First-principles data

compound	space group	system	theory	remark	result	observed
hcp Ir	P63/mmc	+1.2% biaxial strain in the (11-20) plane	LDA	-	D(E) averaged from about 0.2 eV below to about 0.2 eV above E_F 1.194 states/eV per atom; mean Fermi velocity ⟨v_F⟩ 5.297 10⁵ m/s	-
2H-AlAuO2	No. 194	-	LAK	-	volume per atom 11.5 A^3/atom	-
Sn2Mg2PAs3	No. 5	-	LAK	-	volume per atom 27.8 A^3/atom	-
NiIr2	No. 164	uniaxial strain ε = +1% along [11-20]	PBEsol	without LO-TO splitting	maximum zone-center phonon frequency (no LO-TO splitting) 267 1/cm	-
ZnRh4La2Ge3	No. 115	-	MACE-MPA-0 (machine-learned potential)	-	volume per atom 18.9 A^3/atom	-
InHfSc2C	No. 123	uniaxial strain ε = +0.5% along [110]	HSE06	-	wavenumber of the lowest-lying optical phonon at the Brillouin zone centre (negative if imaginary) 124.8 1/cm	-
CoFe3B2	No. 42	-	HISS	-	D(E) averaged from about 0.2 eV below to about 0.2 eV above E_F 0.223 states/eV per atom; electron spin polarization in an energy window around E_F 1.98 %; highest spin moment of any atom 3.215 μ_B	-
Zn4Se3Te	Cm	-	r2SCAN	-	D_calc 5.375 g cm⁻³; ⟨d_NN⟩ 2.479 Å; lattice parameter a 15.16 Å; unit-cell parameter b 4.085 Å; cell parameter along the c axis 7.059 Å; conventional unit-cell parameter β 117.8 deg	-
AlCsF4	No. 123	-	BEEF-vdW	-	volume per atom 16.2 A^3/atom	AlCsF4 (P-62m): volume 16.12 Å³/atom (diffraction)
Pt2TiHfCa	No. 119	-	HSE06	-	calculated energy gap 0.00 eV	-
HgCd2SeTe2	No. 8	-	PET-MAD-S 1.6 (machine-learned potential)	-	enthalpy of formation -0.50 eV/atom	-
GaCuAg4As	No. 123	fixed Pd4CuGaAs cell	r2SCAN+SOC	-	D(E) averaged from about 0.2 eV below to about 0.2 eV above E_F 0.286 states/eV per atom	-